Calculated properties

InGa2AlP4 (I-4) was studied in LDA, where its atomic volume equals 21.0 Å3/atom. V5NbC2N4 (Amm2) was studied in GGA-PBEsol, where its atomic volume equals 9.5 Å3/atom. Within HSE06, TiRu2RhAl2 (Cmmm) (+1.2% uniaxial strain along [010]) is found to have an atomic volume of 13.6 Å3/atom. Within GGA-PBEsol, nickel germanide (Ni5Ge) (Cmmm) is found to have an atomic volume of 10.7 Å3/atom. SnSi7 (Cm) (+1.6% biaxial strain in the (001) plane) was studied in GGA-PBEsol, where its atomic volume equals 22.0 Å3/atom. the Na-Mg-La-Ag compound NaMgLaAg (F-43m) was studied in PET-MAD-S 1.6 (machine-learned potential), where its atomic volume equals 26.5 Å3/atom. Na2PbGeTe4 (I-42m) was studied in GGA-PBEsol, where its atomic volume equals 29.7 Å3/atom. the Fe-Ga compound Fe5Ga (C2/m) (under uniaxial strain of +2.4% in the [010] direction) was studied in PET-OMat-S (machine-learned potential), where its atomic volume equals 12.0 Å3/atom. Within GGA-PBEsol, gold gallium telluride (AuGaTe2) (I-42d) is found to have an atomic volume of 29.5 Å3/atom. Within r²SCAN, Ba2Nb2O7 (C2/m) (+1.5% uniaxial strain along [010]) is found to have an atomic volume of 20.5 Å3/atom. Within MS-PBEl, the Co-Al compound CoAl2 (Fm-3m) is found to have an atomic volume of 14.8 Å3/atom. Sc6BiSbPS3 (C2) was studied in PET-OMAD-S (machine-learned potential), where its atomic volume equals 19.9 Å3/atom. Within GGA-PBEsol, strontium scandium tantalum oxide (Sr2ScTaO6) (I4/m) is found to have an atomic volume of 12.9 Å3/atom. scandium zirconium oxide (ScZrO) (P4/nmm) was studied in vdW-DF3-opt2, where its atomic volume equals 15.0 Å3/atom. Co2ZnGe2 (P-3m1) was studied in HSEsol, where its atomic volume equals 12.7 Å3/atom. Within HSEsol, LuWO4 (P2/c) (at 15 GPa) is found to have an atomic volume of 10.7 Å3/atom. Within HSE06, yttrium platinum silicide (YPt2Si2) (I4/mmm) is found to have an atomic volume of 17.0 Å3/atom. Within LDA, yttrium titanium indium carbide (YTi2InC) (P4/mmm) is found to have an atomic volume of 17.0 Å3/atom. Within r²SCAN, titanium gallium germanide (Ti2GaGe3) (Amm2) (+1.6% equibiaxial strain in (001)) is found to have an atomic volume of 16.2 Å3/atom. Within optB88-vdW, the Ru-Ga compound Ru2Ga3 (I4/mmm) (under uniaxial strain of +1.5% in the [100] direction) is found to have an atomic volume of 14.6 Å3/atom. ordered Cs2AuSb0.5P0.5 (Amm2) was studied in r²SCAN, where its atomic volume equals 38.9 Å3/atom. Within HSE06, the Nb-Ru-Co compound NbRuCo2 (P4/mmm) is found to have an atomic volume of 12.5 Å3/atom. Within PET-OMAD-S (machine-learned potential), Sn (C2/m) is found to have an atomic volume of 36.3 Å3/atom. Experiment gives Sn (I41/amd) a volume of 27.06 Å³/atom (298 K, diffraction). Within MACE-MPA-0 (machine-learned potential), the Ca-Al-Sn compound Ca3Al4Sn2 (P-62m) is found to have an atomic volume of 24.0 Å3/atom. delafossite CuAlO2 (R-3m) (under uniaxial strain of +1% in the [0001] direction) was studied in r²SCAN, where its atomic volume equals 10.0 Å3/atom. In experiments on unstrained CuAlO2 (R-3m), the volume is 10.04 Å³/atom (diffraction). Within rVV10, Ti2ZrS4Se2 (P3m1) is found to have an atomic volume of 21.7 Å3/atom. Within PET-OMAD-S (machine-learned potential), Ga3PBi2 (P3m1) is found to have an atomic volume of 27.5 Å3/atom. InSbO3 (R3m) (under 3 GPa) was studied in LDA, where its atomic volume equals 14.8 Å3/atom. the Pt-Pd-Ag compound PtPd6Ag (Fm-3m) was studied in HSE06, where its atomic volume equals 15.2 Å3/atom. Within SCAN+rVV10, epsilon-Ag3Sn (Pmmn) is found to have an atomic volume of 18.3 Å3/atom. When it is measured, the volume is 18.49 Å³/atom (diffraction). the Ba-Zn-Sn compound BaZn2Sn3 (P6/mmm) was studied in r2SCAN+SOC, where its atomic volume equals 26.7 Å3/atom. Within r²SCAN, ordered Rb0.75K0.25H (Pm-3m) is found to have an atomic volume of 26.1 Å3/atom.